Computed values

Calculations on chalcopyrite MgSiP2 [I-42d] with HSE06 hybrid DFT yield an onset energy of strong light absorption (abs. coeff. 10/μm) of 3.553 eV, a R at 589 nm of 23.89 %, a n at 589 nm of 2.912, an extinction coefficient at 589 nm of 0.000, a n at 193 nm of 2.301 and an extinction coefficient at 193 nm of 2.645.
With DFT (PBEsol), we obtain for PdNiRh<sub>4</sub>Zr<sub>2</sub> [No. 65] an E<sub>form</sub> of -0.7 eV per atom.
Calculations on C<sub>5</sub>H<sub>4</sub>Br<sub>2</sub>OS<sub>2</sub> [No. 15] (at 2 GPa) with r²SCAN+D3(BJ) yield a lattice parameter a of 14.44 angstrom, a b-axis lattice constant of 7.714 angstrom, a unit-cell parameter c of 6.915 angstrom, a crystal density of 2.719 g/cm^3, a mean NN distance of 1.362 angstrom and a shortest S–neighbor distance in the first coordination shell of 1.731 angstrom. When C5H4Br2OS2 (C2/c) is measured, a = 14.903, b = 7.88, c = 7.401 Å (single crystal, 100 K, single-crystal diffraction, on the paper's own axes).
With DFT (PBEsol), we obtain for Zr2SiC [P63/mmc] (-0.5% biaxial strain in the (0001) plane) a volume of 16 Å^3/atom.
Calculations on VWS3Se [P3m1] (at 4 GPa) with r²SCAN+D3(BJ)-ATM yield a DOS near E<sub>F</sub> (about ±0.4 eV) of 0.186 states/eV per atom, an electron spin polarization in an energy window around E<sub>F</sub> of -49.32 % and a largest local spin magnetic moment μ<sub>spin</sub> of 0.891 Bohr magnetons.
Calculations on Pb<sub>2</sub>HfCaO<sub>6</sub> [No. 99] (constrained to the BaHfPb<sub>2</sub>O<sub>6</sub> lattice) with TASK yield a calculated smallest valence-to-conduction band gap at the same k-point of 2.312 eV.
With r2SCAN meta-GGA, we obtain for Cr<sub>5</sub>B<sub>3</sub> [No. 140] (ε<sub>biax</sub> = +0.75% in the (001) plane) a DOS near E<sub>F</sub> (about ±0.4 eV) of 0.755 states/eV per atom, an energy difference ΔE with respect to the unstrained lattice of 2.011 meV/atom and a mean in-plane stress σ<sub>∥</sub> (positive = tensile) of 4.712 GPa.
With PET-OMat-S (machine-learned potential), we obtain for Pt5Zn [P4/mmm] (remark: without LO-TO splitting) an ω<sub>max</sub>(Γ) of 206 cm⁻¹.
With r2SCAN meta-GGA, we obtain for 15R-ZnS (ε<sub>biax</sub> = +3% in the (0001) plane) a conduction-band effective mass of 0.19 m₀. When unstrained ZnS (phase not stated) is measured, the electron mass is 0.28 m_e (300 K).
Calculations on NiPtCoSi6 [P3m1] with DFT (PBEsol) yield a volume of 14 Å^3/atom.
With DFT (PBEsol), we obtain for Re2SiGe [P21] a DOS near E<sub>F</sub> (about ±0.2 eV) of 0.685 states/eV per atom, an arithmetic mean of the Voigt and Reuss shear moduli of 94.11 GPa, a polycrystalline Young's modulus (Hill) of 250.9 GPa, a polycrystalline Poisson's ratio ν (Hill average) of 0.333, an aggregate compressional wave velocity V<sub>P</sub> of 5.179 km s⁻¹ and a transverse elastic wave velocity in the polycrystal of 2.591 km s⁻¹.
Calculations on AgC<sub>2</sub>N<sub>3</sub> [No. 63] (under uniaxial strain of +1% in the [001] direction) with LAK (remark: doubtful) yield a hole effective mass m<sub>h</sub>* harmonically averaged over directions of 1.123 m₀.